Computed values

orthorhombic ordered Ga0.875Al0.125Sb (space group Pmm2), -1.6% biaxial strain parallel to (001) | GGA-PBEsol | mean atomic volume: 28.1 A^3/atom
TaSnS3Te (space group P3m1) | optB88-vdW | mean atomic volume: 23.6 A^3/atom
orthorhombic TiMo2 (space group Fmmm), +1.5% biaxial strain parallel to (010) | GGA-PBEsol | density of electronic states g(E) within roughly 0.2 eV on either side of the Fermi level: 1.072 states/eV per atom | mean carrier speed at the Fermi energy: 4.491 10⁵ m/s | strain energy: 6.499 meV per atom | average in-plane stress (tensile positive): 4.698 GPa
rhombohedral Pb6SnS7 (space group R-3) | GGA-PBE | compression modulus: 53 GPa
orthorhombic ordered GaTe0.5Se0.5 (space group Fmmm), -0.5% biaxial strain parallel to (001) | GGA-PBE | a-axis length: 6.531 angstrom | b lattice parameter: 11.27 angstrom | unit cell dimension c: 11.47 angstrom | ρ: 5.444 g cm⁻³ | average nearest-neighbour interatomic distance: 2.718 angstrom | shortest Ga–neighbor distance in the first coordination shell: 2.470 angstrom
hexagonal TlSr2AsCl2 (space group P-6m2) | GGA-PBEsol | density of electronic states g(E) within roughly 0.2 eV on either side of the Fermi level: 0.635 states/eV per atom
monoclinic ZnSnO2 (space group P21/m), at 9 GPa | PBE+D3(BJ) | mean atomic volume: 13.3 A^3/atom
tetragonal VNbO4 (space group I-4m2), uniaxially strained by -2.25% along [001] | PET-OMat-S (machine-learned potential) | mean atomic volume: 12.8 A^3/atom
tetragonal Fe2Co2N (space group P4/mmm), +1.6% biaxial strain parallel to (001) | r²SCAN | density of electronic states g(E) within roughly 0.2 eV on either side of the Fermi level: 0.777 states/eV per atom | spin polarization near the Fermi level: -74.90 % | largest atomic spin magnetic moment: 2.816 Bohr magnetons
monoclinic Ba4GaTaO8 (space group C2/m), uniaxial strain ∥ [100]: +3.6%, transverse dimensions constant | GGA-PBEsol | calculated direct band gap: 3.330 eV
trigonal ordered Zr0.5Ti0.5Se2 (space group P-3m1) | PBE+D3(BJ) | mean atomic volume: 22.3 A^3/atom; vs lab value: Zr0.5Ti0.5Se2 (P2/m): volume = 23.13 Å³/atom (diffraction)
double perovskite MgLa2TiO6 | GGA-PBEsol (remark: doubtful) | orientationally averaged effective hole mass (harmonic average): 1.143 m_0